| crystal | symmetry | functional | V/N [A^3/atom] | measured |
|---|---|---|---|---|
| C3 Hf1 Sc3 | I4132, no. 214 | DFT (LDA) | 14 | - |
| Mo2 Ni4 Ta3 | I4/mmm, no. 139 | DFT (r2SCAN) | 14 | - |
| B1 Fe4 Sb2 | I4/mcm, no. 140 | DFT (r2SCAN) | 14 | - |
| Ag2 Au1 Ge1 | Pmmn, no. 59 | DFT (r2SCAN) | 17 | - |
| Al24 Ge4 O48 Sn1 Tc1 | Cm, no. 8 | DFT (r2SCAN) | 10 | - |
| half-Heusler ZrIrSb | - | DFT (r2SCAN) | 21 | - |
| Cu3 Sn1 | P63/mmc, no. 194 | DFT (r2SCAN) | 14 | Cu3 Sn1 (Cmcm): volume 14.29 Å³/atom (293 K, diffraction) |
| C2 In1 Zr4 | P63/mmc, no. 194 | DFT (r2SCAN) | 18 | - |
| dititanium nitride (Ti2N) | P-3m1, no. 164 | DFT (r2SCAN) | 12 | Ti2N (I41/amd): volume 12.58 Å³/atom (diffraction) |
| SiTe | Cmc21 | vdW-DF-cx | 27 | - |
| titanium orthosilicate (TiSiO4) | Pnma, no. 62 | DFT (r2SCAN) | 23 | - |
| Ac2 Al1 Fe1 O6 | Fm-3m, no. 225 | hybrid DFT (HSE06) | 12 | - |
| Be2 Ge1 N4 Si1 | I-4, no. 82 | DFT (r2SCAN) | 9 | - |
| Mn1 O4 Ti1 | Cmmm, no. 65 | r2SCAN+U | 10 | - |
| In1 N4 Zr4 | I4/mmm, no. 139 | DFT (r2SCAN) | 15 | - |
| Ge2 La1 Ni9 | I41/amd, no. 141 | DFT (r2SCAN) | 13 | - |
| B12 F1 Hf1 N2 Sc8 | P-3m1, no. 164 | DFT (PBEsol) | 10 | - |
| Ac1 K1 O2 | R-3m, no. 166 | DFT (r2SCAN) | 20 | - |
| As1 In1 Mg1 Te1 | R3m, no. 160 | r2SCAN+rVV10 | 31 | - |
| orthorhombic indium(II) sulfide | - | DFT (PBEsol) | 23 | volume 23.29 Å³/atom (diffraction) |
| Os1 P4 Si2 | Cc, no. 9 | DFT (r2SCAN) | 16 | - |
| Ac3 N6 V2 | I4/mmm, no. 139 | DFT (r2SCAN) | 15 | - |
| Cl4 I2 La1 Y1 | Amm2, no. 38 | hybrid DFT (HSE06) | 33 | - |
| Al3 Ba1 K2 Si3 | P63/mcm, no. 193 | DFT (r2SCAN) | 28 | - |
| Mg1 O9 Zr4 | C2/m, no. 12 | DFT (r2SCAN) | 12 | - |
| C6 Ta7 Tl2 | P-3m1, no. 164 | DFT (r2SCAN) | 13 | - |
| PdAg3 | I4/mmm | DFT (r2SCAN) | 17 | - |
| Mn3PdO8·4H2O | P-1, no. 2 | r2SCAN+rVV10 | 10 | - |
| B2 Fe5 Ga2 | Cmce, no. 64 | DFT (r2SCAN) | 11 | - |
| Ru7IrB16 | Imm2 | DFT (r2SCAN) | 9 | - |
| Ca8Gd15AuO32 | C2/m | DFT (r2SCAN) | 16 | - |
| WO2 | I4/m | DFT (r2SCAN) | 13 | WO2 (P21/c): volume 11.09 Å³/atom (diffraction) |